Calculated properties

| crystal | symmetry | case | method | remark | result | measured |
|---|---|---|---|---|---|---|
| NbTaCN | P-6, No. 174 | - | DFT-r2SCAN | - | formation energy -0.84 eV per atom | - |
| Os2LaSi2 | I4/mmm, No. 139 | - | WC | doubtful: it includes the strain energy of another functional's geometry | formation energy -0.68 eV per atom | - |
| ZrSe2 | P63/mmc | sheet, 3 layers | DFT-PBE | doubtful: the gap is so narrow that the bands may be crossed or inverted | calculated lowest direct bandgap 0.790 eV | bulk ZrSe2 (P-3m1): smallest direct gap = 1.61 eV |
| SnLiSc | F-43m, No. 216 | - | DFT-PBEsol | - | DOS within ~0.4 eV of E_F 0.232 states/eV per atom | - |
| ordered Mg0.5Cd0.5Cl2 | C2/m, No. 12 | - | PBE+D3(BJ) | - | B_0 22 GPa | - |
| RbFeMo2O8 | P-3m1 | (10-10) surface, 4.9 Å film | PBEsol+U | doubtful: it includes the strain energy of another functional's geometry | surface energy σ 2.10 J/m2 | - |
| TiTaMo2 | Fm-3m | Hf substituting for Ti, 1 in 8 | PET-MAD-S 1.6 (machine-learned potential) | - | substitution energy 0.19 eV | - |
| (11-20)-oriented ordered In0.8Al0.2P0.6As0.4 surface | R3m, No. 160 | 8.4 Å slab | DFT-HSE06 | - | CBM depth below vacuum 3.73 eV | - |
| (010)-oriented ordered Mg0.75Cd0.25O surface | C2/m, No. 12 | 6.2 Å slab | DFT-PBEsol | - | ionisation energy 4.48 eV | - |
| HfSSe | P3m1, No. 156 | atomically thin sheet, 1 monolayer | r2SCAN+rVV10 | doubtful | CBM depth below vacuum 4.97 eV | - |
| (0001)-oriented Pt2Si3 surface | P63/mmc, No. 194 | 6.0 Å slab | DFT-PBE | doubtful | DOS within ~0.2 eV of E_F 0.311 states/eV per atom | - |
| (100)-oriented ordered Ba0.5Sr0.5Si2 surface | I-4m2, No. 119 | 9.0 Å slab | DFT-PBEsol | - | average distance from each atom to its closest neighbor 2.617 Å; slab thickness between the outermost nuclei 7.080 Å; minimum nearest-neighbour distance 2.321 Å | - |
| VInO3 | R-3, No. 148 | - | DFT-PBEsol | - | average electron effective mass 3.10 m₀ | - |
| MoSSe | Pm, No. 6 | atomically thin sheet, thickness of 2 layers | PBE+D3(BJ) | doubtful | CBM depth below vacuum 4.28 eV | - |
| (11-20)-oriented ordered Sc0.5Ga0.5N surface | P3m1, No. 156 | 10.1 Å slab | DFT-r2SCAN | - | CBM depth below vacuum 2.20 eV | - |
| ordered NbAs1.5P0.5 | Cm, No. 8 | - | DFT-r2SCAN | - | a-axis lattice constant 9.244 Å; lattice constant b 3.381 Å; unit-cell parameter c 7.788 Å; crystallographic density D_x 6.889 g/cm^3; average distance from each atom to its closest neighbor 2.585 Å; angle between the a and c axes of the conventional cell 119.0 deg | - |
| HgAuAgSiTe4 | I-4, No. 82 | - | DFT-PBEsol | doubtful: it includes the strain energy of another functional's geometry | formation energy referenced to the I-42m phases of Ag2HgSiTe4 and Au2HgSiTe4 0.887 meV per atom | - |
| Nb2W2CN3 | Pm | Ti substituting for W (next to 2 C and 4 N), 1 in 6 | DFT-PBEsol | - | DOS within ~0.4 eV of E_F 0.113 states/eV per atom | - |
| elemental rhodium (Rh) | - | (311) surface, 17.1 Å slab | DFT-PBE | doubtful: it includes the strain energy of another functional's geometry | surface energy σ 2.44 J/m2 | - |
| In2AlGa3Se4S2 | - | sheet | DFT-r2SCAN | - | average distance from each atom to its closest neighbor 2.425 Å; thickness d from the bottommost to the topmost atom 5.183 Å; a-axis lattice constant 3.797 Å; lattice constant b 19.75 Å; Ga–neighbour distance averaged over the 4 closest atoms 2.450 Å; Al–neighbour distance averaged over the 4 closest atoms 2.419 Å | - |
| ThGeTe | I4/mmm, No. 139 | - | DFT-PBEsol | doubtful | DOS within ~0.4 eV of E_F 0.260 states/eV per atom | - |
| TiMoS3Se | P3m1 | Nb substituting for Ti, 1 in 4 | DFT (LDA) | doubtful | DOS within ~0.4 eV of E_F 0.325 states/eV per atom | - |
| BiSbIBr5 | - | atomically thin sheet | DFT-HSE06 | doubtful | ionisation energy 7.39 eV | - |
| NiRu | - | film, in (110) orientation,, t_film ≈ 9 Å, surface ∥ parent {100}_cubic, outermost Ru → Al | revPBE | - | DOS within ~0.2 eV of E_F 1.027 states/eV per atom | - |
| ZrPbS2F2 | P4mm, No. 99 | atomically thin sheet, 1 monolayer | PBE+D3(BJ) | - | calculated lowest direct bandgap 2.048 eV | - |
| ordered Ba0.5Sr0.5Zr0.5Ti0.5O3 | I-4, No. 82 | - | DFT-PBEsol | - | formation energy -3.31 eV per atom | - |
| lanthanum copper oxyselenide (LaCuOSe) | P4/nmm, No. 129 | (100) surface, 4.0 Å slab | HSE03 | - | calculated energy band gap 1.90 eV | bulk LaCuOSe (ZrCuSiAs type, P4/nmm): band gap = 2.8 eV |
| Ga3SeS2 | C2/m, No. 12 | - | r2SCAN+rVV10 | - | calculated lowest direct bandgap 1.601 eV | - |
| GaAlNP | Pmm2 | - | DFT-PBE | doubtful: it includes the strain energy of another functional's geometry | formation energy -0.44 eV per atom | - |
| HgSnSe2 | Cm, No. 8 | atomically thin sheet, thickness of 4 layers | PBE+D3(BJ) | - | CBM depth below vacuum 4.89 eV | - |
| molybdenum mononitride (MoN) | P63/mmc, No. 194 | (10-10) surface, 12.3 Å slab | DFT-PBE | - | WF 4.53 eV | MoN (phase not stated): work function = 5.33 eV (capacitor top electrode material) |
| Ni2Fe | Pmmm, No. 47 | - | DFT (LDA) | doubtful: it includes the strain energy of another functional's geometry | formation energy -0.03 eV per atom | - |